- CoNi (space group Pmma), at 20 GPa: PBEsol+SOC computed band gap 0.00 eV
- RhTeBr (space group C2/m, No. 12): PET-OMat-S+D3(BJ) (machine-learned potential) bulk modulus 41 GPa
- AuGaSe2 (space group R-3m, No. 166): r2SCAN meta-GGA elastic constant C33 261.6 GPa, elastic constant C44 4.59 GPa, Poisson's ratio (Hill average) 0.392
- ZnHfF6 (space group P-31c, No. 163): DFT-LDA (remark: doubtful: it includes the strain energy of another functional's geometry) formation energy -3.40 eV/atom
- Ta4Pd (space group I4/m), at 5 GPa: DFT (PBEsol) volume 16.7 Å³/atom
- Zr2Pt3S3Se7 (space group P3m1, No. 156): TM (remark: doubtful: it includes the strain energy of another functional's geometry) formation energy -0.80 eV/atom
- strontium peroxide (space group Pnma, No. 62), +1.6% biaxial strain parallel to (001): TPSSh computed band gap 4.07 eV
- Na3InCl6 (space group R3): DFT (PBEsol) electron effective mass 0.61 m_e
- C4H6N2S2Sn (space group Pmmn, No. 59), at 2 GPa: HSE06+D3 volume 12.5 Å³/atom [measured: C4H6N2S2Sn (Pmmn) at ambient pressure: volume = 13.92 Å³/atom (174 K, diffraction)]
- MnPt9Au2 (space group P4/mmm, No. 123), +0.75% biaxial strain parallel to (100): optB88-vdW magnetic moment 0.37 μB/atom
- SnMg2F6 (space group P-62m, No. 189): SevenNet-0 (machine-learned potential) shear modulus (Hill average) 22.27 GPa, Young's modulus (Hill average) 59.18 GPa, elastic constant C11 94.88 GPa, elastic constant C12 50.73 GPa, elastic constant C13 35.00 GPa, elastic constant C33 90.04 GPa
- Rb2Al2As2O (space group C2/m): DFT-LDA volume 22.6 Å³/atom
- Ti4GaS8 (space group F-43m): optB86b-vdW density of states within about 0.4 eV of the Fermi level 0.665 states/eV per atom
- Fe3SnS2 (space group P63/mmc, No. 194): HSE06 hybrid DFT computed band gap 0.00 eV
- ZrSn5N8 (space group R-3m): PET-OMat-S (machine-learned potential) elastic constant C44 87.09 GPa, Poisson's ratio (Hill average) 0.250, longitudinal speed of sound in a polycrystal 6.457 km/s, transverse speed of sound in a polycrystal 3.726 km/s, elastic Debye temperature 514.7 K
- MgPd5Al2 (space group I4/mmm, No. 139): PET-MAD-S 1.6 (machine-learned potential) lowest optical phonon at the zone centre (negative if imaginary) 97.12 cm⁻¹